Calculated properties

## Pd2 Pt1 Tl1 [P4/mmm]
r²SCAN results
average volume per atom: 17 Å³ per atom

## TiNi6Ga [P4/mmm]
GGA-PBEsol results
average volume per atom: 11 Å³ per atom

## D019 V3Sn, (0001)-plane biaxial strain: -0.5%
GGA-PBEsol results
average volume per atom: 15 Å³ per atom
experiment: unstrained V3Sn (P63/mmc): volume 15.99 Å³/atom (diffraction)

## MgLi2SiS4 [I-42m]
SCAN results
average volume per atom: 20 Å³ per atom

## Cu2GeTe3 [Cm], Cm order
MACE-MPA-0 (machine-learned potential) results
average volume per atom: 28 Å³ per atom

## Bi2O2Te [I4/mmm], +0.8% biaxial strain in the (100) plane
SCAN+rVV10 results
average volume per atom: 20 Å³ per atom

## rock-salt ZnS [Fm-3m]
r²SCAN results
average volume per atom: 16 Å³ per atom
experiment: ZnS (4-layer polytype, P63mc): volume 19.81 Å³/atom (diffraction)

## HfHgGa2 [P4/mmm]
MS-PBEl results
average volume per atom: 18 Å³ per atom

## WRu5Si4 [P4/mmm]
r²SCAN results
average volume per atom: 13 Å³ per atom

## Co3 Mn3 Ni2 [Immm]
r²SCAN results
remark: doubtful
average volume per atom: 12 Å³ per atom

## Pd3 Pt1 Ti4 [Fmm2]
r²SCAN results
average volume per atom: 15 Å³ per atom

## C1 Cl6 S1 Sr6 [P4/mmm]
SevenNet-0 (machine-learned potential) results
average volume per atom: 30 Å³ per atom

## SiO2 [P212121], +0.5% biaxial strain in the (001) plane
non-SCC DFTB (tight binding) results
average volume per atom: 14 Å³ per atom
experiment: unstrained SiO2 (P212121): volume 15.57 Å³/atom (diffraction)

## ordered Na0.5Li0.5CaI3 [R3]
GGA-PBEsol results
average volume per atom: 36 Å³ per atom

## S1 Te1 [P1], P = 2 GPa
PET-OMAD-S (machine-learned potential) results
average volume per atom: 24 Å³ per atom

## C8H9NSe [P-1]
rVV10 results
average volume per atom: 10 Å³ per atom

## Au5 Zn3 [P4/mmm], P = 10 GPa
r²SCAN results
average volume per atom: 15 Å³ per atom

## P1 Pt1 Tb1 [F-43m]
GGA-PBEsol results
average volume per atom: 20 Å³ per atom

## Ni4 S4 Zr1 [I-42m]
HSE results
average volume per atom: 17 Å³ per atom

## Cd4SSe2Te [Pmm2], at 2 GPa
SevenNet-l3i5 (machine-learned potential) results
average volume per atom: 29 Å³ per atom

## Ba2 Bi1 Sb1 Zn1 [Cmc2_1]
GGA-PBEsol results
average volume per atom: 36 Å³ per atom

## HCl (hydrogen chloride) [I4mm], P = 1.5 GPa
rev-vdW-DF2 results
average volume per atom: 17 Å³ per atom
experiment: HCl (Cmc21) at ambient pressure: volume 19.77 Å³/atom (diffraction)

## VSn3S2Se6 [P3m1]
r²SCAN+rVV10 results
average volume per atom: 24 Å³ per atom

## Ag2 Cu7 [Immm]
HSE results
average volume per atom: 13 Å³ per atom

## C3 Ge4 Si5 [P3m1], (0001)-plane biaxial strain: -0.8%
GGA-PBEsol results
average volume per atom: 16 Å³ per atom

## Cr1 In1 Te4 [P2/m], -1.5% axial strain in the [010] direction
GGA-PBEsol results
average volume per atom: 27 Å³ per atom

## Nb3 Pt4 [I4/mmm]
GGA-PBEsol results
average volume per atom: 16 Å³ per atom

## Co2 Ni1 Sn1 [P4/mmm]
MACE-MPA-0 (machine-learned potential) results
remark: doubtful: it relaxed to a cell whose proportions differ from the given one's by over 8%
average volume per atom: 13 Å³ per atom

## Ag3 Mg1 Ni3 Sc5 [Imm2]
r²SCAN results
average volume per atom: 18 Å³ per atom

## antiperovskite Ca3SnO, (110)-plane biaxial strain: -1.5%
r²SCAN results
average volume per atom: 22 Å³ per atom
experiment: unstrained Ca3SnO (Pm-3m): volume 22.59 Å³/atom (diffraction)

## cubic lead scandium tantalate
GGA-PBEsol results
average volume per atom: 13 Å³ per atom

## Ge1 Mn2 Ni1 [P4/mmm]
r²SCAN results
remark: doubtful
average volume per atom: 13 Å³ per atom